DFT results

In the lab, unstrained Fe3Ge (hexagonal DO19, P63/mmc) shows a saturation moment per atom of 1.637 μB (5 K, VSM magnetometry). Calculations on D019 Fe₃Ge (+2.4% uniaxial strain along [0001]) with r²SCAN-L yield a magnetic moment of 1.66 μ_B/atom.
With PET-OMat-S (machine-learned potential), we obtain for V₃Rh₃Co₂ (No. 71) an average volume per atom of 12.9 Å³/atom.
With DFT-HSE06, we obtain for SiCP₂ (No. 1) a theoretical energy gap of 0.42 eV.
Calculations on Ce₂AsCl₂I (No. 99) with LAK yield a magnetic moment of 0.33 μ_B/atom.
With DD-r²SCANH, we obtain for Cs6OSe2 (P-3m1) (at 0.5 GPa) a theoretical energy gap of 3.63 eV.
With DFT-HSE06, we obtain for HgSnSeTe (No. 38) a theoretical energy gap of 0.00 eV.
Calculations on Fe₉Al₂Si (No. 164) with PBEsol+DMFT yield a largest local d moment surviving at long times in the paramagnet of 1.607 μB, an instantaneous d-shell moment (maximum over sites) of 2.234 μB and a ratio of the quasiparticle effective mass to the band mass of 3.999.
Calculations on W₃TaS₈ (No. 187) with rev-vdW-DF2 yield a formation enthalpy of -1.01 eV atom⁻¹.